{"formula": "Br8InTi2", "sg": "C2/m", "xc": "r2SCAN+U+rVV10", "atomic volume [Å^3/atom]": 34.6}
{"formula": "Zr2AtBr5", "sg": "Amm2", "xc": "r2SCAN+rVV10", "atomic volume [Å^3/atom]": 32.9}
{"formula": "Bi3Pt2Te", "sg": "P21", "xc": "r2SCAN+rVV10", "atomic volume [Å^3/atom]": 25.2}
{"formula": "AlSbSr", "sg": "Pnma", "xc": "r2SCAN+rVV10", "atomic volume [Å^3/atom]": 30.3}
{"formula": "BInNi2Ru", "sg": "P4/mmm", "xc": "r2SCAN", "atomic volume [Å^3/atom]": 12.4}
{"formula": "PaSe4Y", "sg": "C2/m", "xc": "r2SCAN+rVV10", "atomic volume [Å^3/atom]": 30.1}
{"formula": "Rb2Sc2Se6U", "sg": "C2/m", "xc": "r2SCAN+rVV10", "atomic volume [Å^3/atom]": 30.5}
{"formula": "C12H9BrN2", "sg": "P-1", "experiment": "volume = 11.11 Å³/atom (293 K, diffraction)", "xc": "r2SCAN+rVV10", "atomic volume [Å^3/atom]": 10.5}
{"formula": "ordered Ba0.5Ca0.5Ag5", "sg": "Pmmm", "xc": "r2SCAN", "atomic volume [Å^3/atom]": 21.7}
{"formula": "AlFeNi4", "sg": "C2/m", "xc": "r2SCAN", "atomic volume [Å^3/atom]": 11.1}
{"formula": "ScMg", "sg": "Pmmn", "xc": "r2SCAN", "atomic volume [Å^3/atom]": 23.6}
{"formula": "CaNi4O6", "sg": "Cmcm", "xc": "r2SCAN+U", "atomic volume [Å^3/atom]": 9.8}
{"formula": "RbK2Tl3Cl6", "sg": "C2/m", "xc": "r2SCAN+rVV10", "atomic volume [Å^3/atom]": 32.1}
{"formula": "C14H15NO5S", "sg": "Cc", "xc": "r2SCAN+rVV10", "atomic volume [Å^3/atom]": 8.9}
{"formula": "Sr2RhGa2", "sg": "C2/m", "xc": "r2SCAN", "atomic volume [Å^3/atom]": 25.7}
{"formula": "SnTa3", "sg": "P4/mmm", "experiment": "SnTa3 (Pm-3n): volume = 18.36 Å³/atom (diffraction)", "xc": "r2SCAN", "atomic volume [Å^3/atom]": 18.5}
{"formula": "BaSrCaFeO6", "sg": "F-43m", "xc": "r2SCAN+U", "atomic volume [Å^3/atom]": 13.5}
{"formula": "Al3Hf3PdSi2", "sg": "P-62m", "xc": "r2SCAN", "atomic volume [Å^3/atom]": 16.5}
{"formula": "CuO6Pd3", "sg": "Cmmm", "xc": "r2SCAN+U", "atomic volume [Å^3/atom]": 10.9}
{"formula": "C12H10CuN6O3", "sg": "P-1", "xc": "r2SCAN+rVV10", "atomic volume [Å^3/atom]": 9.5}
{"formula": "La6RuSb2", "sg": "P-62m", "xc": "r2SCAN+rVV10", "atomic volume [Å^3/atom]": 30.8}
{"formula": "BiScIrO6", "sg": "P-31c", "xc": "r2SCAN", "atomic volume [Å^3/atom]": 13.1}
{"formula": "CGaTi2", "sg": "R3m", "xc": "r2SCAN", "atomic volume [Å^3/atom]": 13.6}
{"formula": "H6MgMnRb2", "sg": "P-3m1", "xc": "r2SCAN", "atomic volume [Å^3/atom]": 15.5}
{"formula": "AuCl6CuTl2", "sg": "I4/mmm", "xc": "r2SCAN+rVV10", "atomic volume [Å^3/atom]": 24.8}
{"formula": "CoGeLaSi", "sg": "P21/m", "xc": "r2SCAN", "atomic volume [Å^3/atom]": 18.5}
{"formula": "Cu2MnO4", "sg": "Fdd2", "xc": "r2SCAN+U", "atomic volume [Å^3/atom]": 11.1}
{"formula": "Br6GaPuRb2", "sg": "P21/c", "xc": "r2SCAN+U", "atomic volume [Å^3/atom]": 37.4}
{"formula": "Ni2SbSc6", "sg": "Immm", "xc": "r2SCAN", "atomic volume [Å^3/atom]": 20.6}
{"formula": "InPtSn", "sg": "F-43m", "xc": "r2SCAN", "atomic volume [Å^3/atom]": 22.1}
{"formula": "Br2RhTh2", "sg": "R-3m", "xc": "r2SCAN+rVV10", "atomic volume [Å^3/atom]": 30.1}
{"formula": "Ba3BiO9Pd2", "sg": "C2/c", "xc": "r2SCAN", "atomic volume [Å^3/atom]": 14.7}